{"compound": "layered perovskite MoSr2O4", "system": "+6.75% [001]/[100] shear strain", "method": "PBEsol", "average DOS within approximately ±0.2 eV of the Fermi level [states/eV per atom]": 0.355, "strain energy per atom [meV/atom]": 11.96, "shearing stress [GPa]": 4.096}
{"compound": "trigonal Al2WNbN4", "space_group": "P3m1", "method": "PBEsol", "D_calc [g cm⁻³]": 7.042, "average nearest-neighbor distance [Å]": 1.914, "a [Å]": 3.042, "c lattice constant [Å]": 22.77, "average distance from the Nb site to its 4 nearest neighbors [Å]": 2.061}
{"compound": "Fe3Pt2Pd3Mn4", "space_group": "P2/m", "method": "PET-OMat-S (machine-learned potential)", "remark": "not the ground state", "G_H [GPa]": 59.66, "modulus of elasticity (Hill average) [GPa]": 151.2}
{"compound": "Mg2Cd2S3Se", "space_group": "Cmmm", "method": "RPBE", "remark": "doubtful: it includes the strain energy of another functional's geometry", "ΔE_f [eV atom⁻¹]": -0.85}
{"compound": "TiC", "space_group": "P63/mmc", "method": "WC", "cell volume per atom [Å³ per atom]": 11.8, "experiment": "TiC (Fm-3m): volume 10.13 Å³/atom (diffraction)"}
{"compound": "monoclinic Ag2H2PCl", "space_group": "Pm", "system": "biaxially strained by -1% in the (100) plane", "method": "PBE+D3(BJ)", "cell volume per atom [Å³ per atom]": 17.3}
{"compound": "B2 TiRu", "method": "PBE", "D_calc [g cm⁻³]": 8.442, "average nearest-neighbor distance [Å]": 2.670, "a [Å]": 3.083, "average distance from the Ti site to its 8 nearest neighbors [Å]": 2.670, "experiment": "a = 3.06 Å"}
{"compound": "TiSSe", "system": "2D slab, in the HfSSe lattice", "method": "PBEsol", "EA [eV]": 5.49}
{"compound": "GaAlP2", "space_group": "R3m", "system": "-2.4% biaxial strain in the (0001) plane", "method": "CHGNet 0.3.0 (machine-learned potential)", "strain energy per atom [meV/atom]": 6.282, "average in-plane stress (tensile positive) [GPa]": -2.105}
{"compound": "cubic elemental silver (Ag)", "space_group": "Fm-3m", "method": "r²SCAN", "cell volume per atom [Å³ per atom]": 17.3, "experiment": "volume 17.05 Å³/atom (293 K, diffraction)"}
{"compound": "Mo2S3Se", "system": "sheet", "method": "LDA+SOC", "remark": "doubtful", "ionization potential (IP) [eV]": 5.71}
{"compound": "Rb2PtC2", "space_group": "P-3m1", "method": "PBEsol", "calculated band gap E_g [eV]": 1.04}
{"compound": "HfZrSe4", "system": "sheet, +1.5% uniaxial strain along a shortest lattice vector", "method": "LDA", "remark": "doubtful", "conduction-band effective mass [mₑ]": 0.29}
{"compound": "LaBiAl2O6", "space_group": "R32", "method": "HSE06@PBE", "calculated smallest valence-to-conduction band gap at the same k-point [eV]": 4.057}
{"compound": "MnPd2Sb", "space_group": "P4/mmm", "system": "spins alternating (100) planes", "method": "PBE", "average DOS within approximately ±0.4 eV of the Fermi level [states/eV per atom]": 0.596, "largest atomic spin magnetic moment [μB]": 3.978, "E − E_FM (FM-initialized reference) [meV per Mn atom]": -47.67, "experiment": "MnPd2Sb (Fm-3m): ordered moment 4.4 μB (for Mn, magnetic and neutron diffraction study)"}
{"compound": "ZnAl2S4", "space_group": "I-4", "method": "PBEsol", "cell volume per atom [Å³ per atom]": 20.4, "experiment": "ZnAl2S4 (Fd-3m): volume 17.88 Å³/atom (diffraction)"}